formula  space group  case  measured  method  calculated bandgap [eV]
AgHfNi  I4mm, #107  -  -  HSE12s  0.00
In2CH2  P-3m1  -  -  r2SCAN0  2.73
Al₃AsBP₃  Pmm2, #25  -  -  ωB97X  5.93
BiO₃Sc  Cc, #9  (001) biaxial strain, ε = +3%  -  r²SCAN  3.29
Al₂GaN₄Sc  Cmmm, #65  uniaxial [100] strain of +1.5%  -  B1WC  3.33
Rb3K2AgBiSb  R3m  -  -  r2SCAN+SOC  0.61
Al₂Ga₂N₃P  Cmm2, #35  (001) biaxial strain, ε = +0.5%  -  HSE  0.90
Ge₄O₉Zn  C2, #5  -  -  HSE  3.97
NbRu5  P-62m  -  -  HSE  0.00
1T-Se₂Sn  -  -  band gap 1.23 eV (piezoreflectance and absorption)  HSE06+D3(BJ)  1.19
PdPt₂Sc₂Zr  C2/c, #15  (001) biaxial strain, ε = +1%  -  r2SCAN+SOC  0.00
COV₂  R3m, #160  -  -  HSE  0.00
Ti3NbRu4  Pmmm  -  -  r2SCAN+SOC  0.00
ordered Cd₀.₂Zn₀.₈O  I4/mmm, #139  with the lattice vectors of MgZn₄O₅  -  HSE  1.66
ordered Ge₀.₁₂₅Si₀.₈₇₅  P4̄m2, #115  -  -  HSE12  1.31
Ge₂Se₃Sn₂Te  Pm, #6  -  -  HSE  0.79
BaTaBiO6  P312  -  -  r²SCAN  1.94
In5PSb4  I-4  -  -  AM05  0.00
MnO₆Ta₂  C2/m, #12  with the lattice vectors of MnV₂O₆  -  r2SCAN50  6.68
Pb₃SSe₃Sn  Pmm2, #25  -  -  HISS  0.16
F  I4/m  at 1 GPa  -  HSE06+D3(BJ)  6.68
CV₂  P3̄m1, #164  uniaxial [0001] strain of +1%  unstrained VC0.5 (alloy, orthorhombic, Pbcn): band gap 0 eV (a metal, no gap)  HSE12  0.00
Pt₂TaV  P4/mmm, #123  -  -  HSE  0.00
AgHgO₄P  Pc, #7  -  -  DFT-LDA  1.07